Experimentally, unstrained ZnTe (F-43m) has a volume of 28.22 Å³/atom (diffraction).
Q: What does Stillinger-Weber (force field) give for zinc telluride (F-43m, #216) (biaxial ε_∥ = +1.5%, (111) plane)?
A: The volume is 28.9 Å³ per atom.

Task: estimate the hybrid DFT (HSE06) result for BeHgS2 (Cm, #8).
Answer: volume 19.2 Å³ per atom

Q: What does r2SCAN+rVV10 give for Ta2CrFe (Fm-3m, #225) (biaxial ε_∥ = +3%, (001) plane)?
A: The volume is 14.8 Å³ per atom.

In experiments on Cs2HfI6 (Fm-3m), the volume is 43.46 Å³/atom (diffraction).
Task: estimate the DFT-LDA result for vacancy-ordered double perovskite cesium hafnium iodide.
Answer: volume 39.1 Å³ per atom

Task: estimate the DFT (PBEsol) result for GaAl3SbAs3 (R3m, #160).
Answer: volume 24.2 Å³ per atom

Q: What does hybrid DFT (HSE06) give for TiRu2RhAl2 (Cmmm)?
A: The volume is 13.5 Å³ per atom.

Task: estimate the rVV10 result for NiCoS2 (P-4m2, #115) (remark: not the ground state).
Answer: volume 16.6 Å³ per atom

Q: What does HSEsol give for Zn4STe3 (R3m)?
A: The volume is 25.7 Å³ per atom.

Q: What does DFT (PBEsol) give for BeCdSe2 (Pmn21, #31)?
A: The volume is 21.7 Å³ per atom.

Q: What does hybrid DFT (HSE06) give for Ti4CuAl3 (P3m1, #156)?
A: The volume is 16.2 Å³ per atom.

Task: estimate the GFN1-xTB (tight binding) result for GaAl3PAs3 (Cm) (-1.5% biaxial strain in the (010) plane).
Answer: volume 21.6 Å³ per atom

Q: What does HSE12 give for Ag3SbO4 (P-43n, #218) (+1% strain applied along the [110] axis)?
A: The volume is 15.8 Å³ per atom.

Task: estimate the GAM result for ordered MgSe0.25Te0.75 (Cmmm, #65).
Answer: volume 26.2 Å³ per atom

Task: estimate the DFT (r2SCAN) result for K2SnZn2Te4 (C2/m, #12).
Answer: volume 33.1 Å³ per atom

Q: What does DFT (PBEsol) give for Rh2In3 (P-3m1, #164) (under 8 GPa)?
A: The volume is 17.9 Å³ per atom.

Q: What does HSE06+D3(BJ) give for Y2In2Se3S3 (Cm, #8)?
A: The volume is 25.9 Å³ per atom.

As measured, unstrained Na2SnTeO6 (P21/c) has a volume of 11.35 Å³/atom (diffraction).
Q: What does DFT (r2SCAN) give for Na2SnTeO6 (R3, #146) (-1% strain applied along the [0001] axis)?
A: The volume is 12.9 Å³ per atom.

Task: estimate the r2SCAN+D3(BJ) result for Tl3Ga3SSe5 (Cm, #8).
Answer: volume 27.3 Å³ per atom

Q: What does DFT (r2SCAN) give for FrCs3Cl4 (Cmmm, #65)?
A: The volume is 43.7 Å³ per atom.

Task: estimate the DFT (PBEsol) result for MgCdZn2O4 (I-4m2, #119) (biaxial ε_∥ = +3%, (001) plane).
Answer: volume 11.0 Å³ per atom

Task: estimate the HSE06+D3(BJ) result for TaHfSe4 (P2/m).
Answer: volume 21.7 Å³ per atom

Q: What does hybrid DFT (HSE06) give for Au5Pt (P4/mmm, #123)?
A: The volume is 17.1 Å³ per atom.

Q: What does OFR2 give for MnNi3Ga2 (P-3m1, #164)?
A: The volume is 11.7 Å³ per atom.

Task: estimate the DFT (PBEsol) result for WMoRuCu (Pmm2, #25).
Answer: volume 14.0 Å³ per atom